Computed values

r2SCAN meta-GGA gives Hf2ZrAgN (P4/mmm, No. 123) a lattice constant a of 4.404 Å, a lattice constant c of 4.465 Å, a density of 10.93 g/cm³ and a mean distance to the nearest neighbour of 2.391 Å.
r2SCAN meta-GGA gives Mn2C (Pnnm, No. 58) a lattice constant a of 4.605 Å, a lattice constant b of 4.715 Å, a lattice constant c of 2.920 Å, a density of 6.384 g/cm³, a mean distance to the nearest neighbour of 1.970 Å and a mean distance from C to its 6 nearest neighbours of 1.972 Å.
HSE06 hybrid DFT gives La3CuSiSe7 (P63, No. 173) a lattice constant a of 10.77 Å, a lattice constant c of 6.103 Å, a density of 5.753 g/cm³, a mean distance to the nearest neighbour of 2.489 Å and a mean distance from Si to its 4 nearest neighbours of 2.274 Å. In the lab, it shows a = 10.712 Å (hexagonal) and a density of 5.836 g/cm³ (hexagonal, calculated from X-ray cell).
r2SCAN meta-GGA predicts that YBiO3 (R3c) has a lattice constant a of 6.054 Å, a lattice constant c of 15.02 Å, a density of 7.226 g/cm³ and a mean distance to the nearest neighbour of 2.220 Å.
r2SCAN meta-GGA gives MgHgSn2As3P (P1, No. 1) (+2.25% biaxial strain in the (001) plane) a lattice constant a of 6.180 Å, a lattice constant b of 6.224 Å, a lattice constant c of 7.238 Å, a density of 5.367 g/cm³, a mean distance to the nearest neighbour of 2.584 Å and a shortest distance from Mg to its first shell of neighbours of 2.567 Å.
r2SCAN meta-GGA predicts that In2Al5As4P3 (R3m, No. 160) (-0.5% biaxial strain in the (0001) plane) has a lattice constant a of 4.015 Å, a lattice constant c of 69.59 Å, a density of 3.881 g/cm³, a mean distance to the nearest neighbour of 2.443 Å, a shortest distance from In to its first shell of neighbours of 2.506 Å and a longest distance from In to its first shell of neighbours of 2.562 Å.
r2SCAN meta-GGA gives GaAl2As3 (I-4m2, No. 119) (-2% uniaxial strain along [001]) a lattice constant a of 4.040 Å, a lattice constant c of 16.67 Å, a density of 4.254 g/cm³, a mean distance to the nearest neighbour of 2.450 Å, a shortest distance from Ga to its first shell of neighbours of 2.455 Å and a longest distance from Ga to its first shell of neighbours of 2.455 Å.
r2SCAN meta-GGA predicts that PoGa2S4 (I4/m, No. 87) (+2.4% biaxial strain in the (001) plane) has a lattice constant a of 7.704 Å, a lattice constant c of 6.129 Å, a density of 4.353 g/cm³, a mean distance to the nearest neighbour of 2.367 Å, a shortest distance from S to its first shell of neighbours of 2.298 Å and a longest distance from S to its first shell of neighbours of 2.298 Å.
r2SCAN meta-GGA predicts that Mg2Pd2Al (Immm, No. 71) has a lattice constant a of 4.018 Å, a lattice constant b of 5.542 Å, a lattice constant c of 7.782 Å, a density of 5.528 g/cm³ and a mean distance to the nearest neighbour of 2.587 Å.
GGA-PBEsol predicts that La4SnPb3O4 (I4mm, No. 107) has a lattice constant a of 5.794 Å, a lattice constant c of 16.65 Å, a density of 8.081 g/cm³ and a mean distance to the nearest neighbour of 2.632 Å.
HSE06 hybrid DFT predicts that CoIr3Sb4Te4 (R3, No. 146) (-2.4% biaxial strain in the (0001) plane) has a lattice constant a of 8.781 Å, a lattice constant c of 11.20 Å, a density of 10.88 g/cm³, a mean distance to the nearest neighbour of 2.562 Å, a shortest distance from Te to its first shell of neighbours of 2.551 Å and a longest distance from Te to its first shell of neighbours of 2.771 Å.
r2SCAN+rVV10 predicts that SnP (C2/m, No. 12) has a lattice constant a of 16.04 Å, a lattice constant b of 3.937 Å, a lattice constant c of 9.755 Å, a density of 4.884 g/cm³, a mean distance to the nearest neighbour of 2.549 Å and a β of the conventional cell of 97.47 °. Measurements on SnP (hexagonal) find a density of 4.98 g/cm³ (298 K).
r2SCAN meta-GGA gives WPtCu (P4/nmm) (+2% biaxial strain in the (110) plane) a lattice constant a of 2.746 Å, a lattice constant c of 11.47 Å, a density of 17.02 g/cm³, a mean distance to the nearest neighbour of 2.625 Å, a shortest distance from W to its first shell of neighbours of 2.712 Å and a longest distance from W to its first shell of neighbours of 2.961 Å.
r2SCAN meta-GGA predicts that Mg2GeSe4 (Fd-3m) (at 4.5 GPa) has a lattice constant a of 10.66 Å, a density of 4.794 g/cm³, a mean distance to the nearest neighbour of 2.441 Å, a shortest distance from Ge to its first shell of neighbours of 2.364 Å, a longest distance from Ge to its first shell of neighbours of 2.364 Å and a change in volume of -6.176 %.
r2SCAN meta-GGA gives NbAs (I41md, No. 109) a lattice constant a of 3.456 Å, a lattice constant c of 11.78 Å, a density of 7.919 g/cm³, a mean distance to the nearest neighbour of 2.625 Å, a shortest distance from As to its first shell of neighbours of 2.625 Å and a longest distance from As to its first shell of neighbours of 2.629 Å. Experimentally, NbAs (I41md) has a = 3.454, c = 11.684 Å (tetragonal, powder, 300 K, synchrotron XRD) and a density of 7.93 g/cm³ (tetragonal).
r2SCAN meta-GGA predicts that BeO (F-43m) has a lattice constant a of 3.801 Å, a density of 3.024 g/cm³, a mean distance to the nearest neighbour of 1.646 Å, a shortest distance from Be to its first shell of neighbours of 1.646 Å and a longest distance from Be to its first shell of neighbours of 1.646 Å. As measured, BeO (P63mc) has a density of 3.03 g/cm³ (293 K).
HSE06 hybrid DFT predicts that MgAgGaTe3 (Cm, No. 8) has a lattice constant a of 14.86 Å, a lattice constant b of 4.436 Å, a lattice constant c of 6.452 Å, a density of 5.065 g/cm³, a mean distance to the nearest neighbour of 2.675 Å and a β of the conventional cell of 115.6 °.
HSE06 hybrid DFT predicts that NaLiSrBr4 (Cm, No. 8) (at 4 GPa) has a lattice constant a of 14.50 Å, a lattice constant b of 4.209 Å, a lattice constant c of 6.482 Å, a density of 3.936 g/cm³, a mean distance to the nearest neighbour of 2.691 Å and a shortest distance from Na to its first shell of neighbours of 2.719 Å.
HSE06 hybrid DFT predicts that Ag2CdSiSe3Te (Cm, No. 8) (+3% biaxial strain in the (100) plane) has a lattice constant a of 8.454 Å, a lattice constant b of 8.594 Å, a lattice constant c of 7.653 Å, a density of 5.294 g/cm³, a mean distance to the nearest neighbour of 2.480 Å and a shortest distance from Ag to its first shell of neighbours of 2.701 Å.
HSE06+D3 predicts that LaH2Br (R-3m, No. 166) (at 6 GPa) has a lattice constant a of 3.910 Å, a lattice constant c of 29.61 Å, a density of 5.612 g/cm³, a mean distance to the nearest neighbour of 2.462 Å, a shortest distance from H to its first shell of neighbours of 2.273 Å and a longest distance from H to its first shell of neighbours of 2.628 Å.
r2SCAN meta-GGA gives B3As2Sb (I-4m2) a lattice constant a of 3.495 Å, a lattice constant c of 14.88 Å, a density of 5.558 g/cm³, a mean distance to the nearest neighbour of 2.121 Å, a shortest distance from As to its first shell of neighbours of 2.098 Å and a longest distance from As to its first shell of neighbours of 2.108 Å.
r2SCAN meta-GGA predicts that ScAgZn2 (Fm-3m, No. 225) has a lattice constant a of 6.398 Å, a density of 7.193 g/cm³ and a mean distance to the nearest neighbour of 2.770 Å.
r2SCAN meta-GGA predicts that Cd2Zn2S3Se (R3m, No. 160) has a lattice constant a of 4.021 Å, a lattice constant c of 39.78 Å, a density of 4.746 g/cm³ and a mean distance to the nearest neighbour of 2.434 Å.
r2SCAN meta-GGA predicts that Cd3Se2Te (P3m1, No. 156) has a lattice constant a of 4.439 Å, a lattice constant c of 21.75 Å, a density of 5.574 g/cm³ and a mean distance to the nearest neighbour of 2.685 Å.